With DD-r2SCANH, we obtain for ordered In1.5Al0.5S3 (Cm) a calculated smallest direct gap of 2.246 eV.
With HSEsol, we obtain for RbTaAs2 (I-42d) a calculated smallest direct gap of 0.854 eV.
Calculations on B3N2As (I-4m2) (at 2.5 GPa) with HSE06 yield a calculated smallest direct gap of 1.978 eV.
Calculations on ordered Rb0.5K0.5ZnAs (P-3m1) (with the lattice vectors of RbKZn2P2) with GGA-PBEsol yield a calculated smallest direct gap of 0.523 eV.
With HSE06+D3(BJ), we obtain for dehydroxylated pyrophyllite (Al2Si4O11) (P-1) (+1.5% biaxial strain in the (001) plane) a calculated smallest direct gap of 6.085 eV, an energy relative to the unstrained cell of 5.385 meV/atom and a mean in-plane stress, positive in tension of 4.652 GPa.
With HSE06, we obtain for GaAl3As4 (P-4m2) a calculated smallest direct gap of 2.112 eV. In the lab, Ga0.25Al0.75As (alloy, F-43m) shows a smallest direct gap of 2.42 eV (300 K, Schottky barrier photoresponse).
Calculations on MgH4O2Br2 (C2/m) with OFR2 yield a calculated smallest direct gap of 4.807 eV.
Calculations on ordered ZnSi0.75Ge0.25N2 (P1) (at 6 gigapascals) with PBE0 yield a calculated smallest direct gap of 5.568 eV.
With r2SCANh, we obtain for yttrium orthoaluminate (P21/m) a calculated smallest direct gap of 5.958 eV.
With HSEsol, we obtain for hexagonal delafossite ScCuO2 (at 7.5 gigapascals) a calculated smallest direct gap of 3.663 eV. Experiment gives ScCuO2 (3-layer polytype, R-3m) at ambient pressure an optical gap of 3.88 eV (powder, UV-vis absorption spectra).
With HSE06, we obtain for ZrSn2SSe5 (P3m1) (on the lattice of TiSn2SSe5) a calculated smallest direct gap of 1.542 eV.
With GW (G₀W₀@r2SCAN), we obtain for ZnHOF (R3m) (initial space group Cm) a calculated smallest direct gap of 6.191 eV.
With TASK, we obtain for ordered Ba0.75Ca0.25Se (P4/mmm) (-3% strain applied along the [110] axis) a calculated smallest direct gap of 3.233 eV.
Calculations on CdIn2SiN4 (I-42m) (at 15 gigapascals) with AM05 yield a calculated smallest direct gap of 1.170 eV.
With WC, we obtain for Ruddlesden-Popper strontium orthotitanate (I4/mmm) ([110]–[001] shear strain: +3.6%) a calculated smallest direct gap of 2.094 eV.
Calculations on Be2CdZn3Te6 (P3m1) (+1.5% shear strain between [1-100] and [11-20]) with DD-PBE0+SOC yield a calculated smallest direct gap of 1.818 eV.
With HISS+SOC, we obtain for CaMg3As2N6 (P1) a calculated smallest direct gap of 4.880 eV.
Calculations on BaCaZnTe3 (Cmcm) ([001]–[100] shear strain: +4.5%) with HSE06 yield a calculated smallest direct gap of 2.313 eV.
Calculations on ordered Mg0.5Cd0.5SiP2 (I-4) (under biaxial strain of +2.4% in the (001) plane, other dimensions fixed) with HISS yield a calculated smallest direct gap of 2.343 eV, an energy relative to the unstrained cell of 14.07 meV/atom and a mean in-plane stress, positive in tension of 4.299 GPa.
Calculations on Ca2CdZn2Te5 (I-4m2) with HSEsol yield a calculated smallest direct gap of 2.061 eV and a hole mass (harmonic mean over directions) of 0.504 m_e.
With vdW-DF3-opt2, we obtain for Ba2CaH6 (Fm-3m) a calculated smallest direct gap of 2.307 eV.
Calculations on HgHfCl6 (R-3) with LDA yield a calculated smallest direct gap of 2.002 eV.
With M06-SX, we obtain for SrO (P63/mmc) a calculated smallest direct gap of 3.805 eV. Experiment gives SrO (Fm-3m) a smallest direct gap of 5.79 eV (at X, at an unstated temperature, by optical measurements, on a single crystal).
Calculations on potassium hexafluorotantalate (Fm-3m) with HSE06 yield a calculated smallest direct gap of 8.691 eV, a shear modulus (Hill average) of 5.77 GPa, a Young's modulus (Hill average) of 15.43 GPa, an elastic constant C11 of 41.61 GPa, an elastic constant C12 of 2.97 GPa and an elastic constant C44 of 1.75 GPa.